| Crystal | Symmetry | Case | Method | Remark | Result | measured |
|---|---|---|---|---|---|---|
| monoclinic Cd₃Hg₂ZnTe₆ | Cm | - | TM | doubtful: it includes the strain energy of another functional's geometry | formation energy -0.2 eV per atom | - |
| trigonal NaLi₂LaBi₂ | P3̄m1 | - | PET-OMAD-S (machine-learned potential) | - | formation energy -0.7 eV per atom | - |
| orthorhombic Ba₂GeO₄ | Ama2 | - | MACE-MPA-0 (machine-learned potential) | - | formation energy -2.6 eV per atom | - |
| MoO3-II | P21/m | -3% uniaxial strain along [100] | r²SCAN+rVV10 | - | lattice constant a 3.785 Å; lattice constant b 3.707 Å; lattice constant c 7.117 Å; density 4.920 g/cm³; mean distance to the nearest neighbour 1.763 Å; shortest distance from Mo to its first shell of neighbours 1.672 Å | MoO3 (P21/m): a = 3.954, b = 3.687, c = 7.095 Å (on the paper's own axes); unstrained MoO3 (molybdite, Pnma): density = 4.72 g/cm³ (calculated from X-ray cell) |
| LaSc3As4Te4 | Pm | - | SCAN | doubtful: it includes the strain energy of another functional's geometry | formation energy -1.2 eV per atom | - |
| orthorhombic TiTaIrNi₅ | Pmm2 | -0.5% isotropic strain within the (010) plane | LDA | - | computed band gap 0.0 eV | - |
| triclinic MgS₂O₇ | P1̄ | - | PBEsol | - | formation energy -1.8 eV per atom | - |
| CsKMoOF5 | Imm2 | -1% biaxial strain in the (010) plane | HSE06 | - | lattice constant a 6.312 Å; lattice constant b 6.362 Å; lattice constant c 9.167 Å; density 3.419 g/cm³; mean distance to the nearest neighbour 2.132 Å; shortest distance from Cs to its first shell of neighbours 3.127 Å | - |
| tetragonal Ni₃P₂ | P4̄m2 | cell parameters taken from Rh₃P₂ | optB86b-vdW | - | density of states within about 0.2 eV of the Fermi level 0.756 states/eV per atom | - |
| monoclinic Mn₃CoPtNi₅ | Pm | - | PET-OMat-S (machine-learned potential) | without LO-TO splitting | highest zone-center phonon 289 cm⁻¹ | - |
| hexagonal LuNi₅ | P6/mmm | +2% strain applied along the [0001] axis | r2SCAN | - | magnetic moment 0.3 μB per atom | - |
| rhombohedral Ta₂W₃Mo₂ | R3̄m | +1% isotropic strain within the (0001) plane | r2SCAN | - | density of states within about 0.2 eV of the Fermi level 0.390 states/eV per atom; energy relative to the unstrained cell 3.931 meV/atom; mean in-plane stress, positive in tension 3.889 GPa | - |
| trigonal GaBi₄Se₇ | P3̄m1 | - | LDA | - | density of states within about 0.4 eV of the Fermi level 0.237 states/eV per atom | - |
| rhombohedral Al₂PbZrO₆ | R3 | - | GW (G₀W₀@r²SCAN) | - | onset of strong absorption (10 per μm) 5.607 eV; reflectance at 589 nm 12.24 %; refractive index at 589 nm 2.076; extinction coefficient at 589 nm 0.000; refractive index at 193 nm 2.511; extinction coefficient at 193 nm 0.184 | - |
| trigonal IrGe₄ | P3₁21 | -4.5% isotropic strain within the (0001) plane | PBEsol | - | volume 16 Å³ per atom | - |
| Ru2NiCuAl2 | P4mm | -1% uniaxial strain along [100] | r2SCAN | - | computed band gap 0.0 eV | - |
| rhombohedral Sc₆MgZnN₂ | R32 | - | r2SCAN | doubtful: the average over energy may be far from the value at the Fermi level itself, and can even change the other way | density of states within about 0.2 eV of the Fermi level 0.629 states/eV per atom | - |
| cubic SrCu₃Si₄O₁₂ | Im3̄ | - | PBEsol | doubtful | hole mass (harmonic mean over directions) 4.453 m_e | - |
| tetragonal Ag₈In | I4/mmm | - | PET-OMAD-S (machine-learned potential) | - | volume 17 Å³ per atom | - |
| monoclinic C₂H₈FN₄O₄P | Cc | -0.5% strain applied along the [001] axis | rVV10 | doubtful | electron effective mass 3.37 electron masses | - |
| BaAl2TiO6 | R-3 | on the lattice of BaAl2HfO6 | LDA (VWN) | - | computed smallest direct gap 2.994 eV | - |
| orthorhombic UAs₂ | Pnma | +2.4% isotropic strain within the (100) plane | r2SCAN | - | density of states within about 0.4 eV of the Fermi level 0.728 states/eV per atom; spin polarisation near the Fermi level 83.03 %; largest spin moment on one atom 2.042 μB | unstrained UAs2 (P4/nmm): ordered moment = 1.61 μB (for U, give or take 0.11, by neutron diffraction) |
| triclinic C₆H₈O₄ | P1 | +1.2% isotropic strain within the (010) plane | HSE06+D3 | - | computed band gap 4.8 eV | - |
| Lu4PdPtAl2 | Pmm2 | - | PBEsol | - | volume 21 Å³ per atom | - |